DFT results

Within r2SCAN, LaAgZn in C2/m is found to have a volume per atom of 23 Å³ per atom.
Within r2SCAN, Pb4HgF10 in R-3m is found to have a volume per atom of 17 Å³ per atom.
Within r2SCAN, PtSc₄Ge₃ in Pmm2 is found to have a volume per atom of 19 Å³ per atom.
Within r2SCAN+rVV10, Ga₂Sr₅As₆ in Pbam is found to have a volume per atom of 27 Å³ per atom.
Zn₆La₅Ca in Cmmm was studied in r2SCAN, where its volume per atom equals 26 Å³ per atom.
Within r2SCAN, PrFe4P12 in Im-3 is found to have a volume per atom of 14 Å³ per atom. When PrFe4P12 (Im-3) is measured, the volume is 14.03 Å³/atom (diffraction).
Al₅Ga₃Sr₂ in P-4m2 was studied in r2SCAN, where its volume per atom equals 22 Å³ per atom.
Within r2SCAN, Pt₁₄CrMo in P4/mmm is found to have a volume per atom of 15 Å³ per atom.
GaPd₂As in P2₁/c was studied in r2SCAN, where its volume per atom equals 16 Å³ per atom.
YF₃ in Cmcm was studied in r2SCAN, where its volume per atom equals 12 Å³ per atom. As measured, YF3 (Pnma) has a volume of 11.96 Å³/atom (diffraction).
Within r2SCAN, SrPd2AuGe in P4/nmm is found to have a volume per atom of 20 Å³ per atom.
Ga₂RbCsI₈ in R-3 was studied in r2SCAN+rVV10, where its volume per atom equals 45 Å³ per atom.
Within r2SCAN, Pd₃Mg₂As in R-3m is found to have a volume per atom of 17 Å³ per atom.
CsCuGaF6 in Imma was studied in r2SCAN+U, where its volume per atom equals 15 Å³ per atom.
Within r2SCAN+rVV10, Hg₂TeS in I-42d is found to have a volume per atom of 30 Å³ per atom.
Within r2SCAN, VW2Al8 in C2/m is found to have a volume per atom of 15 Å³ per atom.
PdFeRbF₆ in P312 was studied in r2SCAN+U, where its volume per atom equals 18 Å³ per atom.
Within r2SCAN, Zn₈RuSc₃ in P3m1 is found to have a volume per atom of 16 Å³ per atom.
TcTeS in F-43m was studied in r2SCAN, where its volume per atom equals 22 Å³ per atom.
PaNF in R-3m was studied in r2SCAN, where its volume per atom equals 15 Å³ per atom.
Cd₂NaF₅ in Cmcm was studied in r2SCAN, where its volume per atom equals 17 Å³ per atom.
HoNdK₂Te₄ in P2/m was studied in r2SCAN+rVV10, where its volume per atom equals 36 Å³ per atom.
Mn₂ZnCl₆ in C2/c was studied in r2SCAN+U+rVV10, where its volume per atom equals 23 Å³ per atom.
Within r2SCAN+rVV10, PuTl₄Se₄ in C2/m is found to have a volume per atom of 30 Å³ per atom.
Within r2SCAN, ZnAg₅ in P-62m is found to have a volume per atom of 17 Å³ per atom.
Within r2SCAN, Ga₂PtIrBa in P4/nmm is found to have a volume per atom of 21 Å³ per atom.
Ga₃RhY₃Ge₂ in P-62m was studied in r2SCAN, where its volume per atom equals 20 Å³ per atom.
Zr3TaAl2C2 in P3m1 was studied in r2SCAN, where its volume per atom equals 16 Å³ per atom.
La2IrPt3As4 in P-4m2 was studied in r2SCAN, where its volume per atom equals 20 Å³ per atom.
Ta₆ErCsCl₁₈ in P-31c was studied in r2SCAN+rVV10, where its volume per atom equals 24 Å³ per atom.
LaCa₂Ba in R3m was studied in r2SCAN, where its volume per atom equals 46 Å³ per atom.
Within r2SCAN+U+rVV10, CuAgKCl₅ in C2/c is found to have a volume per atom of 25 Å³ per atom.